Within DFT-PBE, PdNiSi<sub>2</sub> [P2<sub>1</sub>/m] (keeping the PdNiGe<sub>2</sub> lattice) is found to have an electronic density of states near the Fermi level (within about 0.2 eV) of 0.366 states/eV per atom.
NaAgI<sub>2</sub>O<sub>6</sub> [Pc] was studied in PBE+rVV10L (remark: doubtful: it includes the strain energy of another functional's geometry), where its formation enthalpy equals -0.70 eV atom⁻¹.
Ga<sub>4</sub>Se<sub>3</sub>S [P3m1] (-1.2% (0001) biaxial strain) was studied in PBE+D3(BJ), where its volume per atom equals 23.3 Å^3/atom.
In the lab, unstrained NdMn2Si2 (I4/mmm) shows an ordered moment of 2.83 μB (for Nd, 1.6 K, neutron diffraction). Within PBEsol+U, NdMn<sub>2</sub>Si<sub>2</sub> [I4/mmm] (uniaxial ε_[110] = +2.25%, ε<sub>⊥</sub> = 0) is found to have an electronic density of states near the Fermi level (within about 0.2 eV) of 0.590 states/eV per atom, a spin polarization around the Fermi energy of -13.40 % and a maximum atom-resolved spin moment of 2.953 μB.
ScBN<sub>2</sub> [R3m] was studied in PET-MAD-S 1.6 (machine-learned potential) (remark: doubtful: the cell is unstable against strain in DFT), where its elastic stiffness coefficient c<sub>11</sub> equals -3748 GPa, its elastic stiffness coefficient c<sub>12</sub> equals 4057 GPa, its elastic stiffness coefficient c<sub>13</sub> equals 129.4 GPa, its elastic stiffness coefficient c<sub>33</sub> equals 522.4 GPa and its elastic stiffness coefficient c<sub>44</sub> equals -1145 GPa.
EuH<sub>2</sub> [Pnma] was studied in SCAN, where its maximum atom-resolved spin moment equals 6.616 μB.
Sr2HfNbO6 [I4/m] was studied in DFT (LDA), where its volume per atom equals 12.9 Å^3/atom.
Within rev-vdW-DF2, Cr<sub>2</sub>Fe<sub>2</sub>C [P4/mmm] (+2% strain applied along the [001] axis) (remark: doubtful: the average over energy may be far from the value at the Fermi level itself, and can even change the other way) is found to have an electronic density of states near the Fermi level (within about 0.2 eV) of 0.911 states/eV per atom.
Within AM05, Mn<sub>3</sub>Co<sub>2</sub>Ni<sub>7</sub> [P2/m] is found to have an electronic density of states near the Fermi level (within about 0.4 eV) of 1.345 states/eV per atom, a spin polarization around the Fermi energy of 17.60 % and a maximum atom-resolved spin moment of 2.800 μB.
La<sub>2</sub>NiSnO<sub>6</sub> [P4/mmm] (keeping the La<sub>2</sub>NiGeO<sub>6</sub> lattice) was studied in DFT-PBEsol, where its electronic density of states near the Fermi level (within about 0.2 eV) equals 0.160 states/eV per atom and its spin polarization around the Fermi energy equals 9.15 %.
NaMo3Se3 [P63/m] (-0.5% biaxial strain in the (11-20) plane) was studied in DFT-PBE, where its energy difference ΔE with respect to the unstrained lattice equals 0.546 meV/atom and its mean in-plane stress (negative in compression) equals -0.700 GPa.
ScLuO<sub>3</sub> [P-3m1] was studied in DFT-PBEsol, where its ρ equals 7.719 g/cm3, its mean nearest-neighbour (NN) spacing equals 2.148 Å, its cell parameter a equals 3.454 Å, its lattice parameter c equals 11.16 Å and its average distance from the Sc site to its 7 nearest neighbors equals 2.228 Å.